DFT results

crystal; space group; expt.; method; remark; result
Np2Rh10As7; I4/mmm; -; PBE; -; "largest atomic moment 3.76 μB; magnetisation 0.00 T; size of the spin polarisation at Fermi level 0.0 %; lead of parallel spins over the best other order -9 meV per magnetic atom"
ScPrGe; I4/mmm; saturation moment per atom 0.7833 μB (polycrystal, 2 K, magnetization); PBE; 4f moments left out; "largest atomic moment 0.20 μB; magnetisation 0.12 T; size of the spin polarisation at Fermi level 21 %; lead of parallel spins over the best other order 11 meV per magnetic atom"
Sn3Ce; Pm-3m; -; r2SCAN; -; "largest atomic moment 0.98 μB; size of the spin polarisation at Fermi level 0.0 %"
Al7Ni3Yb6O24; I-43d; -; r2SCAN+U; the magnetic order is undecided; "largest atomic moment 1.90 μB; magnetisation 0.00 T; lead of parallel spins over the best other order -14 meV per magnetic atom"
chromium(II) sulfide; P42/mmc; CrS (monoclinic, C2/c): ordered moment 3.4 μB (for Cr, neutron diffraction); r2SCAN+rVV10; -; "largest atomic moment 3.28 μB; magnetisation 0.00 T; lead of parallel spins over the best other order -33.1 meV per magnetic atom"
Cr3SBr7; P3m1; -; r2SCAN+rVV10; -; "largest atomic moment 2.79 μB; magnetisation 0.39 T; lead of parallel spins over the best other order 1 meV per magnetic atom"
Fe6Hf2Sc; I41/amd; -; r2SCAN; -; "largest atomic moment 2.47 μB; magnetisation 0.95 T; size of the spin polarisation at Fermi level 1 %; lead of parallel spins over the best other order 163 meV per magnetic atom"
VLuH4; P4/mmm; -; r2SCAN; -; "largest atomic moment 1.40 μB; magnetisation 0.41 T; size of the spin polarisation at Fermi level 3 %; lead of parallel spins over the best other order 13 meV per magnetic atom"
V2TiCl6; Pnn2; -; r2SCAN+U+rVV10; the magnetic order is undecided; "largest atomic moment 2.50 μB; magnetisation 0.24 T; lead of parallel spins over the best other order -89 meV per magnetic atom"
RhMn3C; P-4m2; -; PBE; -; "largest atomic moment 2.15 μB; magnetisation 0.00 T; size of the spin polarisation at Fermi level 0.0 %; lead of parallel spins over the best other order -202 meV per magnetic atom"
FeLi3SiO5; P1; -; r2SCAN+U; -; "largest atomic moment 3.93 μB; magnetisation 0.00 T; lead of parallel spins over the best other order -65 meV per magnetic atom"
spinel magnesium chromite; -; ordered moment 2.63 μB (for Cr, 4.2 K); r2SCAN+U; -; "largest atomic moment 2.44 μB; magnetisation 0.00 T; lead of parallel spins over the best other order -25.6 meV per magnetic atom"